Computed values

Formula  Space group  System  observed  Theory  Remark  Result
Ba2CuPd3Zn4  C222  -  -  PET-OMat-S (machine-learned potential)  -  average volume per atom 22 Å³ per atom
RhRu7  Fm-3m  -  -  LDA  -  ΔHf 0.1 eV per atom
Ni2GeS4  Fd-3m  under biaxial strain of -1.5% in the (001) plane  -  HSE06  doubtful: the cells may differ in a second way, such as a distortion that only some of them made, so their differences needn't come from the stated change  energy relative to the unstrained structure -94.33 meV atom⁻¹; average in-plane normal stress (+ tensile, − compressive) 10.05 GPa
ordered MoVS1.5Te2.5  P3m1  -  -  rVV10  -  DOS near EF (about ±0.4 eV) 0.379 states/eV per atom; DOS spin polarization near EF -15.45 %; G_VRH 23.17 GPa; Young's modulus (Voigt–Reuss–Hill average) 58.98 GPa; elastic constant C11 115.3 GPa; elastic constant C12 39.06 GPa
Ge2Si11C  Imm2  under 6 GPa  -  MACE-MPA-0 (machine-learned potential)  -  average volume per atom 18 Å³ per atom
TaW2C  Cmmm  -  -  vdW-DF3-opt1  -  DOS near EF (about ±0.2 eV) 0.634 states/eV per atom; mean magnitude of the group velocity on the Fermi surface 3.523 10⁵ m/s
C7H3ClN2O2  P-1  +1.6% uniaxial deformation along [010], cell otherwise fixed  -  DD-RSH-CAM  -  calculated minimum direct energy gap 5.896 eV
Cs2KRhCl6  Fm-3m  at the lattice parameters of Cs2AgRhCl6  -  r2SCAN  -  mean distance to the closest neighbouring atom 2.617 Å; mean bond length between the K site and its 6 nearest neighbours 2.779 Å
ordered Mg0.5Cd0.5S0.25Se0.75  P3m1  -  -  r2SCAN  -  elastic constant C13 38.04 GPa; elastic constant C33 83.92 GPa; elastic constant C44 14.60 GPa; Poisson's ratio (Voigt–Reuss–Hill average) 0.359; polycrystalline longitudinal sound velocity 4.221 km s⁻¹; polycrystalline transverse sound velocity 1.981 km s⁻¹
Cu2HgSnS2Te2  Fmm2  -  -  r2SCAN  -  average volume per atom 26 Å³ per atom
Cu3SbS4  P-43m  -  Cu3SbS4 (I-42m): volume 19.49 Å³/atom (diffraction)  r2SCAN  -  average volume per atom 21 Å³ per atom
TaPd  P4/mmm  -  -  r2SCAN  -  average volume per atom 16 Å³ per atom
ordered Fe3Al0.5Ga0.5Si2  P6/mmm  -  -  r2SCAN+rVV10  -  average volume per atom 13 Å³ per atom
MgSrO4  C2/m  at 12 GPa  -  TASK  doubtful  hole conductivity effective mass (directional harmonic mean) 1.357 m₀
Te3Se4  C2/m  under 6 GPa  -  LDA  -  DOS near EF (about ±0.2 eV) 0.403 states/eV per atom
ZrMoSi  Pnma  -  -  r2SCAN  -  average volume per atom 17 Å³ per atom
BAl3As2P2  Pm  -  -  r2SCAN  -  electron band mass 0.36 m₀
Ba2UNiO6  Fm-3m  -  -  Hartree-Fock  -  average volume per atom 15 Å³ per atom
Cs2UI6  Fm-3m  -  -  PET-OMat-S (machine-learned potential)  -  ΔHf -1.4 eV per atom
Pb2CGe  R3m  -  -  r2SCAN  -  average volume per atom 25 Å³ per atom
Zn9Se8  Fm-3m  -  -  PBEsol  -  average volume per atom 22 Å³ per atom
Ni5CuSb2  R-3m  R-3m order with 100% unlike pairs  -  r2SCAN  -  average volume per atom 13 Å³ per atom
NaLi2AcSb2  P-3m1  -  -  PBEsol  -  average volume per atom 25 Å³ per atom
RbMoBr6  R-3m  -  -  LAK  -  DOS near EF (about ±0.2 eV) 0.671 states/eV per atom; DOS spin polarization near EF 99.95 %; highest spin magnetic moment among all atomic sites 1.159 Bohr magnetons